Calculated properties

With HSE06@PBE, we obtain for BaSn3O4 (Cm) (keeping the PbSn3O4 lattice) a computed smallest direct gap of 1.560 eV.
Calculations on Ba2AlNbO6 (barium aluminum niobate) (Fm-3m) with GW (G0W0@PBE) yield a computed smallest direct gap of 4.433 eV.
With PBE+D2, we obtain for SiO2 (silicon dioxide) (C2) a computed smallest direct gap of 5.653 eV. Experimentally, SiO2 (P42/mnm) has an optical gap of 8.75 eV (single crystal, 290 K, optical absorption threshold).
Calculations on A-lanthana with B3LYP yield a computed smallest direct gap of 5.888 eV. In the lab, La2O3 (C-form, Ia-3) shows an optical gap of 5.6 eV (film, onset of strong absorption, UV absorption edge).